compound & space group & method & result & measured \\
\hline
orthorhombic LiSc2O3H & Immm, no. 71 & PBEsol+SOC & calculated smallest direct gap 2.428 eV & - \\
triclinic GeO2 & P1, no. 1 & r2SCAN meta-GGA & volume 19.6 Å³/atom & GeO2 (P42/mnm): volume = 9.26 Å³/atom (diffraction) \\